Crystal & Space group & Case & Theory & Remark & Result & experiment \\
\hline
MgMn2Sn2O5 & No. 8 & - & HISS & not the ground state & theoretical band gap 2.07 eV & - \\
C7H6ClN3O4S2 & No. 1 & +1.5% biaxial strain parallel to (001), zero out-of-plane strain & r2SCAN+D3(BJ) & doubtful & hole mass (harmonic mean over directions) 6.301 m_e & - \\
CaSrPBr & No. 160 & - & RPA@r2SCAN & - & formation energy -1.81 eV per atom & - \\
ordered Mg0.5Cd0.5S & No. 156 & - & DFT (PBEsol) & - & mean electron effective mass 0.19 electron masses & - \\
HfTi3C3Si & No. 160 & -0.5% uniaxial deformation along [0001] & PET-OMAD-S (machine-learned potential) & - & energy relative to the unstrained cell 0.252 meV/atom; uniaxial stress, positive in tension -1.389 GPa & - \\
Nb3Ru4Cu & No. 139 & - & DFT (PBEsol) & without LO-TO splitting & highest zone-center phonon frequency 267 cm⁻¹ & - \\
HgBrI & No. 36 & - & DFT-LDA & - & median energy of the optical transitions 5.046 eV & - \\
anatase-type ZrO2 & - & - & DFT (PBEsol) & - & volume 14.2 Å³ per atom & ZrO2 (P21/c): volume 11.70 Å³/atom (diffraction) \\
CsAgF6 & R-3 & - & DFT (PBEsol) & - & formation energy -1.40 eV per atom & - \\
Tb3ZrAs4 & No. 65 & - & DFT (PBEsol) & - & net magnetic moment 2.20 μB per atom & - \\
Y4In2O & No. 11 & -2% equibiaxial strain in (001) & r2SCAN meta-GGA & - & lattice constant a 6.235 Å; lattice constant b 6.720 Å; lattice constant c 9.093 Å; density 5.531 g/cm³; mean distance to the nearest neighbour 2.466 Å; shortest distance from Y to its first shell of neighbours 2.197 Å & - \\
Ba2AgLiTe2F2 & P-4m2 & - & HLE16 & - & mean electronic relative permittivity 4.355; long-wavelength refractive index (mean over directions) 2.087 & - \\
ZnWN2 & P63mc & at 10 GPa & r2SCAN meta-GGA & - & lattice constant a 2.886 Å; lattice constant c 11.38 Å; density 11.21 g/cm³; mean distance to the nearest neighbour 1.969 Å; shortest distance from W to its first shell of neighbours 2.064 Å; longest distance from W to its first shell of neighbours 2.140 Å & - \\
TiVIr6 & No. 187 & - & SevenNet-0 (machine-learned potential) & - & elastic constant C44 60.44 GPa; Poisson's ratio (Hill average) 0.390; longitudinal speed of sound in a polycrystal 4.584 km/s; transverse speed of sound in a polycrystal 1.949 km/s; elastic Debye temperature 269.8 K & - \\
LaCuIn & No. 194 & - & r2SCAN meta-GGA & doubtful: the cell's symmetry or starting geometry may have kept it from a lower structure & density of states within about 0.2 eV of the Fermi level 0.939 states/eV per atom & - \\
MgV2ZrO6 & No. 146 & (10-10)-layered antiferromagnetic order & r2SCAN meta-GGA & - & density 4.840 g/cm³; mean distance to the nearest neighbour 1.986 Å & - \\
Lu2ScAlO6 & No. 12 & -1.5% uniaxial deformation along [010] & N12 & - & theoretical smallest direct gap 3.918 eV & - \\
BaSbO3 & Pm-3m & at 2 GPa & HSE06 hybrid DFT & - & theoretical band gap 0.00 eV & BaSbO3 (breathing-distorted cubic perovskite, Fm-3m) at ambient pressure: smallest direct gap 2.54 eV (powder, 300 K, diffuse reflectance spectroscopy) \\
SrSnO3 & No. 74 & +3.6% [010] uniaxial strain, lateral dimensions fixed & GLLB-SC & - & mean electron effective mass 0.33 electron masses & - \\
Cu2HgSiSTe3 & No. 8 & - & PBE0-1/3 & - & volume 25.6 Å³ per atom & - \\
AuAgCl6 & No. 149 & P = 1.5 GPa & DFT-LDA & - & theoretical smallest direct gap 0.359 eV & - \\
In6AlGaAs8 & No. 38 & - & B1WC & - & theoretical band gap 0.73 eV & - \\
RhO2 & R-3m & on the lattice of CoO2 & r2SCAN+D3(BJ) & - & theoretical band gap 0.00 eV & - \\
ordered Ti2Te2.5S0.5 & No. 12 & - & r2SCAN meta-GGA & - & density of states within about 0.2 eV of the Fermi level 0.418 states/eV per atom & - \\